DFT results

HSE run on CaAuSb (No. 186), +1.6% equibiaxial strain in (101̄0) finished: calculated band gap = 0.00 eV
OFR2 run on Ta₂TiSi₂C₅ (No. 156), 20% unlike-species pairs, P3m1 ordering finished: DOS within ~0.4 eV of E_F = 0.330 states/eV per atom
DFT-LDA run on LuNiAl2 (Cmcm) (remark: doubtful: it includes the strain energy of another functional's geometry) finished: heat of formation = -0.66 eV per atom
HSE run on MgLaAu₂Zn₂ (No. 12) finished: heat of formation = -0.58 eV per atom
MS-PBEl run on Au₂SnSb (No. 123) (remark: doubtful: the k-mesh, or the interpolation on it, may be too coarse) finished: DOS within ~0.4 eV of E_F = 0.436 states/eV per atom
r²SCAN run on In₆GaAs₇ (No. 146) finished: bulk modulus = 59 GPa
r²SCAN run on SrIr₂P₂ (No. 139), +1.5% uniaxial deformation along [110] finished: DOS within ~0.2 eV of E_F = 0.378 states/eV per atom, strain energy = 3.630 meV per atom, uniaxial stress (tension positive) = 3.993 GPa
HSE run on TlIrS₂ (No. 194), in the CsIrS₂ lattice finished: bulk modulus = 52 GPa
GGA-PBEsol run on PtCuPTe₂ (No. 36), -2% equibiaxial strain in (100) finished: DOS within ~0.2 eV of E_F = 0.197 states/eV per atom, strain energy = 8.983 meV per atom, mean in-plane stress (negative in compression) = -3.385 GPa
GGA-PBEsol run on VFe2S4 (Cm) finished: calculated band gap = 0.00 eV
GGA-PBEsol run on Zr₃Bi₂Sb (No. 63) finished: heat of formation = -0.58 eV per atom
MACE-MPA-0 (machine-learned potential) run on Nb2Se5 (Pmma) (remark: without LO-TO splitting) finished: highest phonon wavenumber at q = 0 (without LO–TO splitting) = 197 cm⁻¹
PET-OMAD-S (machine-learned potential) run on Hf₂SiGe (No. 47) finished: shear modulus (VRH average) = 39.65 GPa, Hill-averaged Young's modulus = 107.5 GPa, Voigt-Reuss-Hill Poisson ratio ν_VRH = 0.355, longitudinal wave velocity of the polycrystalline aggregate = 4.064 km s⁻¹, polycrystalline transverse sound velocity = 1.924 km s⁻¹, elastic Debye temperature θ_D = 247.1 K
HISS+SOC run on C₁₀H₁₂P₂O₄ (No. 2) (remark: doubtful) finished: directionally averaged hole effective mass (harmonic mean) = 1.998 m_0
PET-OMat-S (machine-learned potential) run on Fe₂MnNi₄ (No. 44) finished: mean atomic volume = 11.0 Å³/atom
GGA-PBEsol run on Co5CuTi6 (Cmmm), +1% biaxial strain in the (100) plane finished: maximum first-shell bond length around titanium = 2.604 Å, strain perpendicular to the (100) plane = -1.107 %
rVV10 run on CO₂ (No. 62) finished: directionally averaged hole effective mass (harmonic mean) = 3.663 m_0
PBEsol+DMFT run on CoNi₃GeSi₃ (No. 146), +1.5% equibiaxial strain in (0001) finished: highest long-lived on-site d-electron moment in the paramagnetic (PM) phase = 0.085 Bohr magnetons, maximum short-time (τ = 0) d-shell moment = 1.331 Bohr magnetons, quasiparticle mass renormalization = 1.163
r²SCAN run on Mo₂Co₃Si₄ (No. 44), +2.4% equibiaxial strain in (001) finished: lattice parameter a = 3.939 Å, cell length b = 11.87 Å, unit-cell parameter c = 5.362 Å, theoretical density = 6.373 g cm⁻³, average nearest-neighbor distance = 2.369 Å, shortest center-to-vertex distance in the Mo coordination polyhedron = 2.377 Å
DFT-LDA run on Hf₃Nb (No. 63) (remark: doubtful) finished: DOS within ~0.2 eV of E_F = 1.022 states/eV per atom
GGA-PBEsol run on tetragonal perovskite NaTaO₃ finished: wavenumber of the lowest-lying optical phonon at the Brillouin zone centre (negative if imaginary) = 44.53 cm⁻¹, mean electronic dielectric constant ε_∞ = 5.331, long-wavelength refractive index n_∞ averaged over polarisation directions = 2.309, birefringence Δn (n_e − n_o) = 0.007
DFT-LDA run on FeCoPtPd (Pmmm), on the lattice of FeCoPtNi finished: element-resolved orbital moment for the most magnetic element = 0.083 Bohr magnetons
GGA-PBEsol run on Sc2FeGa4Sn2 (I4/mmm), +1.5% biaxial strain in the (001) plane, other dimensions held (remark: doubtful) finished: DOS within ~0.2 eV of E_F = 0.268 states/eV per atom
rVV10 run on UNi4Al (F-43m) finished: mean atomic volume = 13.9 Å³/atom
MACE-MPA-0 (machine-learned potential) run on ScCuTe₂ (No. 166) (remark: without LO-TO splitting) finished: highest phonon wavenumber at q = 0 (without LO–TO splitting) = 202 cm⁻¹
LMBJ run on ScAgHfS₄ (No. 74), -3% [010] uniaxial strain, lateral dimensions fixed finished: calculated band gap = 1.44 eV
r²SCAN run on CrB-type NiB finished: mean atomic volume = 7.9 Å³/atom [expt.: volume = 8.02 Å³/atom (diffraction)]
r2SCAN50 run on Cu₂C₂N₂SeS (No. 156) finished: absorption edge at α = 10 μm⁻¹ = 6.607 eV, reflectance at 589 nm = 9.623 %, refractive index at 589 nm = 1.899, k at 589 nm = 0.000, refractive index at 193 nm = 2.589, k at 193 nm = 0.060
HSE run on cubic perovskite KNbO₃ finished: calculated min. direct gap = 3.557 eV, median energy of optical transitions = 7.277 eV
r²SCAN run on Nb5MoRu4 (P4/mmm) finished: DOS within ~0.2 eV of E_F = 1.060 states/eV per atom
PBEsol+D3(BJ) run on Al₃GaNPAs₂ (No. 8) finished: calculated band gap = 0.56 eV
optPBE-vdW run on TiNiPt₂AlGa (No. 25), 50% unlike-species pairs, Pmm2 ordering (remark: doubtful: it includes the strain energy of another functional's geometry) finished: heat of formation = -0.65 eV per atom